Computed values

S6 Sn2 V1 in P-3m1, pressure: 3 GPa by DFT-LDA => average volume per atom 19 Å³ per atom
lutetium niobate (LuNbO4) in P2/c by MACE-MPA-0 (machine-learned potential) => bulk modulus 148 GPa
Mg2STe in P4/mmm, at 2 GPa by MACE-MPA-0 (machine-learned potential) => average volume per atom 22 Å³ per atom
Ag1 Cu1 Li1 S2 in I-4m2 by DFT (PBEsol) => D(E) averaged from about 0.2 eV below to about 0.2 eV above E_F 0.551 states/eV per atom
Ag3 Pt1 in Pm-3m by PET-OMat-S (machine-learned potential) => average volume per atom 17 Å³ per atom
wurtzite cadmium telluride by GW (G0W0 from PBE) => computed VBM–CBM gap 1.5 eV; vs experimental value: CdTe (wurtzite, P63mc): band gap = 1.53 eV (nanostructure, micro-photoluminescence)
β-gallium(III) oxide in C2/m, uniaxial strain ∥ [100]: +4.5%, transverse dimensions constant by PET-OMat-S (machine-learned potential) => strain energy 13.45 meV/atom, stress along the uniaxial loading direction (positive for tension) 8.208 GPa
sodium magnesium fluoride (NaMgF3) in Pm-3m by PBE+D3(BJ) => VRH shear modulus G 45.44 GPa, Young's modulus (Voigt–Reuss–Hill average) 113.6 GPa, elastic stiffness constant C11 156.9 GPa, elastic stiffness constant C12 34.88 GPa, elastic stiffness constant C44 37.25 GPa; vs experimental value: NaMgF3 (orthorhombic perovskite): shear modulus = 46.7 GPa (298 K, isotropic average)
Ni1 Pt6 Si1 in P4/mmm by MACE-MPA-0 (machine-learned potential) => bulk modulus 242 GPa
post-perovskite calcium ruthenium trioxide by DFT (PBE) (remark: doubtful) => density of states at the Fermi level 0.554 states/eV per atom
antiferrodistortive STO, (001) in-plane biaxial strain of +1.5% by PET-OMat-S (machine-learned potential) => average volume per atom 12 Å³ per atom; vs experimental value: unstrained SrTiO3 (I4/mcm): volume = 11.84 Å³/atom (diffraction)
Gd1 P2 Pd2 in I4/mmm, keeping the CaPd2P2 lattice by DFT (PBE) (remark: without LO-TO splitting) => highest phonon wavenumber at q = 0 (without LO–TO splitting) 443 cm-1
Co3 Ge2 Pt1 Si2 in Pm by WC => D(E) averaged from about 0.2 eV below to about 0.2 eV above E_F 0.407 states/eV per atom
Ba1 O6 Sr1 Zr2 in Amm2, (100) in-plane biaxial strain of -1.5% by MACE-MPA-0 (machine-learned potential) => strain energy 6.997 meV/atom, average in-plane stress (σ_xx + σ_yy)/2 (tensile > 0) -5.134 GPa
Y3Sc4GaN8 in Pmmm, +2% uniaxial strain along [100] by PET-MAD-S 1.6 (machine-learned potential) => average volume per atom 13 Å³ per atom
beta-germanium nitride in P63/m by MACE-MPA-0+D3(BJ) (machine-learned potential) => formation energy from the elements -0.2 eV atom⁻¹; vs experimental value: Ge3N4 (phase not stated): formation enthalpy = -15.1 kcal/mol (298 K)